SnCd2GeO6 (#146) by GGA-PBEsol => calculated widest gap near the Fermi level 0.829 eV, calculated gap between filled and empty levels 0.829 eV
tetragonal perovskite TiPbO3 by PBE+U => calculated widest gap near the Fermi level 2.530 eV, calculated gap between filled and empty levels 2.530 eV
Cr2Rb3Cl9 (#194) by HSEsol => calculated widest gap near the Fermi level 3.904 eV, calculated gap between filled and empty levels 3.904 eV, largest spin moment on one atom 2.678 μB
NiO8ICl (R3) by HSE06 hybrid DFT => calculated widest gap near the Fermi level 3.842 eV, calculated gap between filled and empty levels 3.842 eV, largest spin moment on one atom 1.723 μB
Ga3Al3P2As4 (P3m1), Sn substituting for Ga (site 1 of 3), 1 in 9 by GGA-PBE => calculated widest gap near the Fermi level 0.911 eV, calculated gap between filled and empty levels 0.000 eV
WMo3Se6Te2 (P3m1) by HSE06@PBE => calculated widest gap near the Fermi level 0.832 eV, calculated gap between filled and empty levels 0.832 eV
HfSn3O8 (Pmmm), Ga substituting for Sn (site 2 of 3), 1 in 6 by DFT-LDA => calculated widest gap near the Fermi level 1.751 eV, calculated gap between filled and empty levels 0.000 eV
AlGaZnO4 (R3m), N substituting for O (next to 3 Ga), 25% N by mBJ => calculated widest gap near the Fermi level 0.991 eV, calculated gap between filled and empty levels 0.934 eV
demicheleite-(I) (BiSI), Se_I defect, 1-in-8 replacement by r²SCAN+D4 => calculated widest gap near the Fermi level 1.324 eV, calculated gap between filled and empty levels 0.563 eV; vs experiment: undoped BiSI (Pnma): band gap 1.5 eV (powder, room-temperature diffuse reflectance)
ordered K0.8Na0.2Cl (#87), H_i× defect, 30 atoms per supercell by HSE06@PBE => calculated widest gap near the Fermi level 3.799 eV, calculated gap between filled and empty levels 3.799 eV, net spin moment of the cell 1 μB, largest spin moment on one atom 0.238 μB
ordered Hf0.5Zr0.5S2 (#10), Sb_Hf defect, 1-in-4 replacement by PBE+D3(BJ) => calculated widest gap near the Fermi level 0.754 eV, calculated gap between filled and empty levels 0.000 eV
Co4Ti4SbAs3 (#215) by r2SCAN meta-GGA => calculated widest gap near the Fermi level 1.358 eV, calculated gap between filled and empty levels 1.358 eV
ZrHfS3Se (#156), Te_S defect (site 1 of 3), 1-in-12 replacement by HSE06@PBE => calculated widest gap near the Fermi level 1.209 eV, calculated gap between filled and empty levels 1.209 eV
Ti2CaBaO6 (#38) by r2SCAN meta-GGA => calculated widest gap near the Fermi level 2.501 eV, calculated gap between filled and empty levels 2.501 eV
tetragonal SrHfO3 (I4/mcm), La substituting for Sr, 1 in 6 by vdW-DF-cx => calculated widest gap near the Fermi level 4.154 eV, calculated gap between filled and empty levels 0.000 eV; vs experiment: undoped SrHfO3 (cubic perovskite, Pm-3m): band gap 6.1 eV
alpha-MgCl2, Se_Cl defect, 6.25% Se doping, +2% biaxial strain in the (0001) plane by HSE06@PBE => calculated widest gap near the Fermi level 3.725 eV, calculated gap between filled and empty levels 1.324 eV, net spin moment of the cell 1 μB, largest spin moment on one atom 0.338 μB; vs experiment: undoped MgCl2 (R-3m): band gap 9.2 eV